{"formula": "sillimanite (Al2SiO5)", "case": "Sb on the Al site (4-fold site), 1-in-8 replacement", "xc": "DD-r2SCANH", "calculated largest eigenvalue gap in the neighborhood of the Fermi level [eV]": 5.885, "calculated HOMO-LUMO energy gap ΔE_HL [eV]": 5.885, "lab value": "undoped Al2SiO5 (Pnma): band gap 9.1 eV (single crystal, XPS valence edge plus core-level electron energy loss onset)"}